First-principles data

With r²SCAN, we obtain for rhombohedral AlLaSrGeO₆ (space group R3) a r2SCAN-calculated ε_inf of 4.12.
With r2SCAN+rVV10, we obtain for LiW4Si9P15 (space group P-3m1) a shear modulus of 37 GPa and a modulus of elasticity of 91 GPa.
Calculations on a (110) slab of orthorhombic GaInN₂ (space group Pmc2₁) with r²SCAN yield a surface formation energy of 1.5 J m-2.
With r²SCAN, we obtain for orthorhombic AlPtSi (space group Cmce) a formation energy of -0.7 eV per atom.
Calculations on monoclinic Cd₂Si₂SbAs₃ (space group C2) with r2SCAN+rVV10 yield a bulk modulus B0 of 65 GPa.
With r²SCAN, we obtain for MgAl2O4 (space group P2/c) a V/N of 9 Å^3/atom. When MgAl2O4 (Fd-3m) is measured, the volume is 9.42 Å³/atom (diffraction).
Calculations on Al4Mo5ReN12 (space group Amm2) with r²SCAN yield a shear modulus of 197 GPa and a modulus of elasticity of 480 GPa.
Calculations on rhombohedral DyFrSe₂ (space group R-3m) with r2SCAN+rVV10 yield a density of 6.93 g/cm3 and an energy relative to competing phases of -85 meV per atom.
Calculations on CsK5Mg6F18 (space group Cmcm) with HSE yield a calculated direct band gap of 8.69 eV.
Calculations on ZnAlSbTe (space group Cc) with DD-r2SCANH with spin-orbit coupling yield a lowest direct band-to-band transition energy minus band gap in DD-r2SCANH of 0.07 eV.
Calculations on rhombohedral Sn₂Pd₃S₂ (space group R-3m) with r²SCAN yield a V/N of 20 Å^3/atom.
Calculations on trigonal Y₁₂O₁₂C₄N₈TeSe (space group P-3m1) with r²SCAN yield a bulk modulus B0 of 123 GPa.
Calculations on BaCu2O4 (space group Cmmm) with r2SCAN+U yield a V/N of 16 Å^3/atom.
Calculations on hexagonal PrSiC₆ (space group P6/mmm) with r2SCAN+D4 yield a density of 4.17 g/cm3 and a total density of states (TDOS) at EF of 0.253 per eV per atom.
With r²SCAN, we obtain for a (105) slab of tetragonal CoNd₂O₄ (space group I4/mmm) a surface formation energy of 1.0 J m-2.
With r2SCAN+rVV10, we obtain for a (001) slab of monoclinic MgSnO₄H₂ (space group Pm) a surface formation energy of 0.7 J m-2.
With HSE, we obtain for monoclinic Sc₃Rb₃PoSe₅ (space group Cm) a calculated direct band gap of 2.69 eV and a calculated band gap including spin-orbit coupling of 1.68 eV.
With HSE, we obtain for rhombohedral Pb₈LiK₇O₁₂ (space group R3) a calculated VBM–CBM gap of 2.3 eV.
Calculations on PrFe4As12 (space group Im-3) with r²SCAN yield a density of 7.33 g/cm3, an energy relative to competing phases of -2 meV per atom and a total density of states (TDOS) at EF of 0.33 per eV per atom.
Calculations on hydrogen at an interstitial site (Hᵢ) in cubic BeNi₂Si (space group Fm-3m) with r²SCAN yield a binding energy of a single interstitial H atom of -1.41 eV, an excess volume of the cell with one added H atom over the pristine cell of 3.8 Å^3 and a difference in total cell magnetic moment (with minus without one interstitial H atom) of 0.00 Bohr magnetons.
Calculations on rhombohedral PtCdO₃ (space group R-3) with r²SCAN yield a density of 9.49 g/cm3, an energy relative to competing phases of 55 meV per atom and a cohesive energy per atom of 3.95 eV per atom.
With r²SCAN, we obtain for trigonal Au₁₂V₃₆C₂₅ (space group P31m) a V/N of 11 Å^3/atom.
With r²SCAN, we obtain for a (105) slab of tetragonal Cu₂KSi₂ (space group I4/mmm) a WF of 2.7 eV.
With r²SCAN, we obtain for orthorhombic TlHfO₅As (space group Pna2₁) a shear modulus of 41 GPa and a modulus of elasticity of 104 GPa.
With r2SCAN+rVV10, we obtain for hexagonal Sc₄CsAs₂Te₃ (space group P-6m2) an area-weighted mean surface energy from the Wulff construction of 0.65 J m-2, an area fraction of the dominant facet family in the Wulff shape of 39 %, an equilibrium morphology flatness of 1.34, an equilibrium crystal shape (ECS) elongation of 1 and a formation energy of a 5 nm nanoparticle of -1.358 eV per atom.
With r²SCAN, we obtain for orthorhombic Hf₃Th₂ (space group Cmcm) a magnetic moment per atom of 0.0 μ_B/atom.
Calculations on tetragonal ZnCd₂MgS₄ (space group I-42m) with the study of doping limits (r2SCAN, against HSE06's band edges) yield a p-type dopability limit above the valence band edge of 0.13 eV and an n-type doping limit below the conduction band minimum of -0.37 eV.
With r²SCAN, we obtain for the (110) surface of full-Heusler Fe2TaAl (space group Fm-3m) (no spin) a surface formation energy of 3.2 J m-2.
Calculations on a (012) slab of orthorhombic Zr₆ON₂ (space group Pnnm) with r²SCAN yield a WF of 3.1 eV.
Calculations on hexagonal Ag₃NaGe₂O₆ (space group P6₃22) with r²SCAN yield a V/N of 12 Å^3/atom.
Calculations on AgPb2Nb3O10 (space group Cm) with r²SCAN yield an energy gain on self-trapping of an excess electron of 0.17 eV and an electron polaron level below the CBM of 0.62 eV.
With GGA-PBEsol, we obtain for orthorhombic W₅V₄S (space group Cmcm) a shear modulus of 126 GPa and a modulus of elasticity of 325 GPa.